## Ga2Mg2S4Se (space group P-3m1, No. 164)
rev-vdW-DF2 results
atomic volume: 20.9 Å^3/atom

## Ga4SbP3 (space group P-43m)
hybrid DFT (HSE06) results
atomic volume: 22.4 Å^3/atom

## huntite-type cerium scandium borate
DFT (r2SCAN) results
atomic volume: 11.1 Å^3/atom
lab value: volume = 11.03 Å³/atom (diffraction)

## CdN2W (space group P63/mmc, No. 194)
DFT (r2SCAN) results
atomic volume: 11.3 Å^3/atom

## MoNbTa2Te8 (space group Imm2, No. 44)
vdW-DF3-opt2 results
atomic volume: 25.9 Å^3/atom

## Ge2O6Ti (space group C2/c, No. 15)
r2SCANh results
atomic volume: 12.8 Å^3/atom

## Rh2Ru (space group I4/mmm, No. 139)
r2SCAN+rVV10 results
atomic volume: 13.5 Å^3/atom

## Au10Ga16Na5 (space group P63/m, No. 176)
DFT (r2SCAN) results
atomic volume: 18.5 Å^3/atom
lab value: volume = 18.51 Å³/atom (293 K, diffraction)

## Sc3SiSe2 (space group P-3m1)
r2SCAN+rVV10 results
atomic volume: 20.4 Å^3/atom

## Pd4Se (space group P-421c, No. 114)
r2SCAN+rVV10 results
atomic volume: 15.6 Å^3/atom

## B2CoIr5Mg2 (space group P4/mbm, No. 127)
DFT (r2SCAN) results
atomic volume: 12.8 Å^3/atom

## sodium zinc orthosilicate (space group Pc, No. 7)
r2SCAN+rVV10 results
atomic volume: 12.3 Å^3/atom
lab value: volume = 12.51 Å³/atom (diffraction)

## GaN5Sr6 (space group P63/mcm, No. 193)
DFT (r2SCAN) results
atomic volume: 20.9 Å^3/atom
lab value: volume = 20.85 Å³/atom (173 K, diffraction)

## Ge3Te4 (space group R-3m, No. 166)
r2SCAN+D4 results
atomic volume: 27.4 Å^3/atom

## ordered Hg0.2Cd0.8Te (space group R3m, No. 160)
r2SCANh results
atomic volume: 35.1 Å^3/atom

## Al12Mg16Zn (space group I-43m, No. 217)
DFT (r2SCAN) results
atomic volume: 19.5 Å^3/atom

## AgCuSe4SnZn (space group I-4, No. 82)
HSE06+D3 results
atomic volume: 23.8 Å^3/atom

## MgPrPt (space group P-62m, No. 189)
DFT (r2SCAN) results
atomic volume: 22.9 Å^3/atom
lab value: volume = 22.48 Å³/atom (diffraction)

## Ge3Pt2 (space group Pnma, No. 62)
DFT (r2SCAN) results
atomic volume: 17.6 Å^3/atom

## CCe3In (space group Pm-3m, No. 221)
r2SCAN+rVV10 results
atomic volume: 25.2 Å^3/atom
lab value: volume = 26.87 Å³/atom (diffraction)

## Nd3Cu3Sb4 (space group I-43d)
HSEsol results
atomic volume: 22.4 Å^3/atom

## titanium(III) oxyfluoride (space group P4/mmm, No. 123)
r2SCAN+D4 results
atomic volume: 10.6 Å^3/atom

## Ga2O4V (space group Imma, No. 74)
r2SCAN+U+rVV10 results
atomic volume: 10.4 Å^3/atom

## BiSc2Se (space group P63/mmc, No. 194)
r2SCAN+rVV10 results
atomic volume: 23.3 Å^3/atom